DFT results

* orthorhombic NdSeCl (space group Pnma): GGA-PBE volume per atom 24 Å³ per atom
* monoclinic Ba2Zn4BiAs3 (space group P21/m): r²SCAN volume per atom 25 Å³ per atom
* MnP (space group P213): GGA-PBE volume per atom 11 Å³ per atom; vs observed: MnP (Pnma): volume = 12.34 Å³/atom (diffraction)
* monoclinic Rb3Fe2S4 (space group P21/m): r²SCAN volume per atom 28 Å³ per atom